Calculated properties

| Crystal | Symmetry | Case | Theory | Remark | Result | experiment |
|---|---|---|---|---|---|---|
| Co$_{5}$Al | P$\bar{6}$2m | at 2 GPa | r²SCAN | doubtful | average volume per atom 11.0 A^3/atom | - |
| Fe$_{5}$Cd | Cmmm | on the lattice of Fe5Zn | BEEF-vdW | - | D(E) averaged from about 0.2 eV below to about 0.2 eV above E$_{F}$ 0.767 states/eV per atom; spin polarization ratio near the Fermi energy -13.41 %; max. atomic spin moment m$_{s}$ 2.326 μ_B | - |
| Mo$_{3}$S$_{2}$Te$_{4}$ | P3m1 | at 4.5 GPa | LDA | - | average volume per atom 20.4 A^3/atom | - |
| WCo4Rh4 | Cm | -1% biaxial strain in the (100) plane | HSE06 | - | calculated band-gap energy 0.00 eV | - |
| C16H12N2O8PtS4 | P-1 | - | HSE06+D3(BJ) | doubtful: the cell isn't fully relaxed | effective mass of electrons 1.45 m₀ | - |
| Bi2SbS2 | C2/m | - | r²SCAN | - | average volume per atom 29.1 A^3/atom | - |
| TbPtC2 | Amm2 | +1% uniaxial strain along [100] | r²SCAN | doubtful: the cells may be in different spin or electronic states, so their differences needn't come from the stated change | D(E) averaged from about 0.2 eV below to about 0.2 eV above E$_{F}$ 1.183 states/eV per atom; average electron speed at the Fermi level 1.026 10⁵ m/s; spin polarization ratio near the Fermi energy -84.58 %; max. atomic spin moment m$_{s}$ 5.686 μ_B | - |
| W$_{2}$SSe$_{2}$Te | P3m1 | +0.8% biaxial strain in the (0001) plane | HSE06+D3 | - | relative change in the (0001) interplanar spacing -0.283 % | - |
| CI$_{4}$ | I$\bar{4}$2m | - | HSE06+D3 | - | absorption edge at α = 10 μm⁻¹ 3.504 eV; reflectance R at λ = 589 nm 12.57 %; RI at 589 nm 2.099; extinction coefficient k at 589 nm 0.000; RI at 193 nm 1.756; extinction coefficient k at 193 nm 0.490 | - |
| Sr$_{2}$TiPbO$_{6}$ | R$\bar{3}$ | - | PBEsol | - | static relative permittivity 76.6 | - |
| Fe$_{2}$InSi | P4/mmm | - | MACE-MPA-0 (machine-learned potential) | - | average volume per atom 13.6 A^3/atom | - |
| MgGeN2 | R-3m | - | PBEsol | doubtful: the gap is so narrow that the bands may be inverted | m$_{h}$* (harmonic average over directions) 0.980 m₀ | - |
| CAtN | R3m | - | PET-MAD-S 1.6+D3(BJ) (machine-learned potential) | - | c$_{44}$ 1.60 GPa; Poisson's ratio (Hill) 0.272 | - |
| Co$_{2}$PtCu | Pmmm | - | PBEsol | - | bulk modulus B 224 GPa | - |
| CdZn4Se4Te | R3m | +2% biaxial strain in the (0001) plane | Stillinger-Weber (force field) | - | ΔE vs. the undeformed cell 8.453 meV per atom; average in-plane stress (tensile positive) 2.647 GPa | - |
| V$_{5}$Al$_{2}$C$_{3}$ | R$\bar{3}$m | +3% shear strain between [1-100] and [11-20] | SevenNet-l3i5 (machine-learned potential) | - | ΔE vs. the undeformed cell 2.178 meV per atom; τ 2.031 GPa | - |
| scheelite-type BiAsO$_{4}$ | - | - | HSE06 | - | average volume per atom 12.7 A^3/atom | volume 12.58 Å³/atom (diffraction) |
| Pb$_{2}$Lu$_{2}$ZnW$_{2}$O$_{12}$ | R$\bar{3}$ | - | r²SCAN | doubtful: it includes the strain energy of another functional's geometry | heat of formation -2.46 eV atom⁻¹ | - |
| Tl3NbO4 | I-42m | - | SevenNet-l3i5 (machine-learned potential) | - | average volume per atom 23.8 A^3/atom | - |
| Cd$_{3}$SbCl$_{3}$ | Pm | - | PBEsol | doubtful | mean high-frequency relative permittivity 6.317; n$_{avg}$ (long-wavelength limit, mean over directions) 2.513 | - |
| Lu$_{2}$Cr$_{2}$C$_{3}$ | C2/m | -0.8% biaxial strain in the (100) plane | PBEsol | doubtful: the average over energy may be far from the value at the Fermi level itself, and can even change the other way | D(E) averaged from about 0.2 eV below to about 0.2 eV above E$_{F}$ 0.557 states/eV per atom | - |
| Ti$_{4}$RuCo$_{4}$Ni | P4/mmm | - | r²SCAN | - | average volume per atom 12.6 A^3/atom | - |
| Co2CuAl4 | C2/m | - | rev-vdW-DF2 | doubtful: it includes the strain energy of another functional's geometry | heat of formation -0.18 eV atom⁻¹ | - |
| Hf$_{2}$MnSe$_{3}$S$_{3}$ | Cm | - | LDA | doubtful: it includes the strain energy of another functional's geometry | heat of formation -1.19 eV atom⁻¹ | - |